B2 CuPd, superlattice with 1/1 periodicity / DFT-PBE / computed band gap Eg: 0.00 eV; vs lab value: CuPd (Pm-3m): band gap = 0 eV (metallic, no gap)
GaSe, nanosheet, double layer, interlayer rotation 180°, Se–Se eclipsed across the interface / DFT (LDA) / computed band gap Eg: 1.49 eV
cubic ordered Mo0.5W0.5O3 (space group Fm-3m, cubic), superlattice with 1/1 periodicity / HSE06@PBE / computed band gap Eg: 1.77 eV
hexagonal MgVAs2 (space group P63/mmc, hexagonal) / DFT-PBEsol / computed band gap Eg: 0.00 eV
orthorhombic ordered Zr0.5Ti0.5Si (space group Pmn21, orthorhombic) / DFT-PBEsol / computed band gap Eg: 0.00 eV
trigonal CdMgZn2Se4 (space group P3m1, trigonal) / PBE0@PBE / computed band gap Eg: 2.66 eV
CuPt-ordered In0.5Ga0.5P / DFT-PBE / computed band gap Eg: 0.53 eV; vs lab value: band gap = 1.85 eV (CuPt-ordered, 298 K, ordered alloy, smallest gap observed)
monoclinic PdAuSn4Bi4 (space group C2, monoclinic), superlattice with 1/1 periodicity / DFT-r2SCAN / computed band gap Eg: 0.00 eV
hexagonal KSnSb (space group P63mc, hexagonal) / GW (G₀W₀@PBE) / computed band gap Eg: 0.39 eV; vs lab value: band gap = 0.54 eV (powder, diffuse reflectance)
monoclinic CoPdNi2 (space group P2/m, monoclinic) / DFT-PBE / computed band gap Eg: 0.00 eV
GaS, nanosheet, bilayer, one layer rotated by 180°, S at the hollow site / HSE06+D3(BJ) / computed band gap Eg: 2.85 eV
HfTiO4 (space group I-4m2), 1 + 1 superlattice / B3LYP / computed band gap Eg: 3.96 eV; vs lab value: HfTiO4 (orthorhombic, Pbcn): optical gap = 3.42 eV (film, annealed, indirect allowed transition, XPS Hf:Ti 0.38:0.62, optical absorption)
rhombohedral YAlO3 (space group R-3c, rhombohedral) / DFT-r2SCAN / computed band gap Eg: 5.76 eV
HfTiCN (space group P-6m2), 2 + 2 superlattice / DFT (LDA) / computed band gap Eg: 0.00 eV
HfMoN2 (space group P-6m2) / DFT-PBE / computed band gap Eg: 0.00 eV
CsSnBrI2 perovskite (space group P4/mmm, tetragonal) / DFT-PBE / computed band gap Eg: 0.17 eV; vs lab value: CsSnBrI2 (phase not stated): optical gap = 1.37 eV (Tauc plot)
monoclinic SnPtSe2S2 (space group Cm, monoclinic), superlattice with 1/1 periodicity / DFT (LDA) / computed band gap Eg: 0.26 eV
half-Heusler NiZnSb / DFT-PBE / computed band gap Eg: 0.00 eV
MoSe2, sheet, two layers, parallel, Se over Se / GLLB-SC / computed band gap Eg: 2.05 eV
tetragonal ordered Mg2Si0.5Ge0.5 (space group P4/mmm, tetragonal), superlattice with 1/1 periodicity / DFT-HSE06 / computed band gap Eg: 0.40 eV
rhombohedral Zr3Nb3Hg2 (space group R-3, rhombohedral), superlattice with 2/2 periodicity / DFT (LDA) / computed band gap Eg: 0.00 eV
hexagonal IrPt (space group P-6m2, hexagonal), superlattice with 1/1 periodicity / DFT-PBEsol / computed band gap Eg: 0.00 eV
tetragonal Zn2GeSe4 (space group I-42m, tetragonal) / HSE06@PBE / computed band gap Eg: 2.31 eV
SnS2, nanosheet, parallel-stacked bilayer, S on top of Sn / DFT-HSE06 / computed band gap Eg: 2.18 eV
orthorhombic AlW2 (space group Fmmm, orthorhombic) / vdW-DF-cx / computed band gap Eg: 0.00 eV
tetragonal CsSnClI2 (space group P4/mmm, tetragonal) / MS2 / computed band gap Eg: 0.32 eV
rhombohedral Th2Sn3Bi3 (space group R-3m, rhombohedral), superlattice with 2/2 periodicity / DFT (LDA) / computed band gap Eg: 0.00 eV
monoclinic Si3CSn2 (space group Cm, monoclinic) / LAK / computed band gap Eg: 0.00 eV
monoclinic Zr2CN (space group C2/m, monoclinic) / DFT-PBE / computed band gap Eg: 0.00 eV
ScBiSe2Te, nanosheet, parallel-stacked bilayer, Te on top of Sc / DFT-HSE06 / computed band gap Eg: 0.54 eV
tetragonal GeSi2 (space group I41/amd, tetragonal) / DFT-PBE / computed band gap Eg: 0.49 eV
rhombohedral Cd2ZnHgS2Se2 (space group R3m, rhombohedral), superlattice with 1/1 periodicity / PBEsol0 / computed band gap Eg: 1.46 eV